compound; space group; system; observed; theory; remark; result
hcp zinc; -; -; -; DFT (LDA); doubtful; density of states within about 0.2 eV of the Fermi energy 0.175 states/eV per atom
monoclinic Mg2GeSiN4; Pc; -; -; PET-OMat-S (machine-learned potential); -; formation energy per atom -0.93 eV atom⁻¹
monoclinic In3P2As; Cc; +1% axial strain in the [001] direction; -; DFT (r2SCAN); -; computed band gap 0.73 eV
monoclinic indium gallium aluminum phosphide InGa2AlP4; Pm; +2% axial strain in the [001] direction; -; GW (G0W0 from PBEsol); -; computed band gap 1.78 eV
ZnHgSTe; Pmm2; -; -; PET-OMAD-S (machine-learned potential); -; formation energy per atom -0.33 eV atom⁻¹
tetragonal HZO; P-4m2; (001) plane strained biaxially by +1.5%, remaining dimensions unchanged; -; SevenNet-0 (machine-learned potential); without LO-TO splitting; highest Γ-point phonon frequency 601 cm⁻¹
rhombohedral TiHfCN; R3m; +1.5% axial strain in the [0001] direction; -; DFT-PBEsol; -; strain averaged over the two transverse directions -0.328 %
tetragonal strontium aluminum lead oxide SrAl2PbO6; P4/mmm; -; -; MACE-MPA-0 (machine-learned potential); -; "Hill shear modulus 59.34 GPa; E_Hill 154.3 GPa; elastic stiffness c11 184.8 GPa; elastic stiffness c12 108.0 GPa; elastic stiffness c13 91.30 GPa; elastic stiffness c33 209.7 GPa"
monoclinic lanthanum yttrium oxide; Cm; (001) plane strained biaxially by +2%, remaining dimensions unchanged; -; DFT (LDA); -; effective mass of electrons 1.11 m₀
cubic Fe-Co compound Fe7Co; Im-3m; -; -; DFT-PBEsol; -; "lattice constant a 5.592 angstrom; mass per unit volume 8.544 g/cm³; mean nearest-neighbour distance 2.421 angstrom; distance from cobalt to the closest atom in its first coordination shell 2.421 angstrom; maximum first-shell bond length around cobalt 2.421 angstrom"
monoclinic Cu4SnSiO8; C2/m; -; -; SevenNet-0 (machine-learned potential); -; cell volume per atom 10.9 A^3/atom
orthorhombic Hg5Se4Te; Imm2; -; -; PBEsol+D3(BJ); doubtful: it includes the strain energy of another functional's geometry; formation energy per atom -0.14 eV atom⁻¹
rock-salt SiC; Fm-3m; +2% biaxial strain in the (001) plane; unstrained SiC (3-layer polytype, F-43m): highest zone-centre phonon 795 cm⁻¹ (Raman); PET-OMat-S (machine-learned potential); without LO-TO splitting; highest Γ-point phonon frequency 509 cm⁻¹
trigonal Mo2S3Se; P3m1; -0.5% axial strain in the [11-20] direction; -; HSE06@PBE; -; computed min. direct gap 1.978 eV
rhombohedral Sb2STe2; R3m; +1% biaxial strain parallel to (0001); -; DFT (LDA); -; cell volume per atom 28.3 A^3/atom
monoclinic indium lithium selenide InLiSe; C2/m; pressurized to 4 GPa; -; RPBE+D3; -; density of states within about 0.4 eV of the Fermi energy 0.144 states/eV per atom
CoCuAl2; P4/mmm; at 4 GPa; -; DFT-PBE; doubtful; mean Fermi velocity ⟨vF⟩ 5.808 10⁵ m/s
HfTi6C7; R-3m; -; -; GFN1-xTB (tight binding); without LO-TO splitting; highest Γ-point phonon frequency 642 cm⁻¹
rhodium; -; -; density 12.44 g/cm³ (298 K), a = 3.8 Å (fcc, 298 K); DFT-PBEsol; -; "mass per unit volume 12.67 g/cm³; mean nearest-neighbour distance 2.672 angstrom; lattice constant a 3.779 angstrom; mean bond length between the Rh site and its 12 nearest neighbours 2.672 angstrom"
orthorhombic Pb2SbNbO6; Pmm2; -; -; vdW-DF-cx; doubtful: it includes the strain energy of another functional's geometry; formation energy per atom -1.75 eV atom⁻¹
Rh6PbGe; P-6m2; -; -; DFT-PBEsol; doubtful: it includes the strain energy of another functional's geometry; formation energy per atom -0.04 eV atom⁻¹
In4O4SeS; P-6m2; -0.5% biaxial strain in the (0001) plane; -; AM05; -; cell volume per atom 15.5 A^3/atom
rhombohedral indium gallium zinc oxide; R3m; -; -; SevenNet-l3i5 (machine-learned potential); -; cell volume per atom 12.2 A^3/atom
4H-tin disulfide; -; -; -; PET-OMat-S+D3(BJ) (machine-learned potential); -; energy relative to the Fd-3m phase -0.55 meV per atom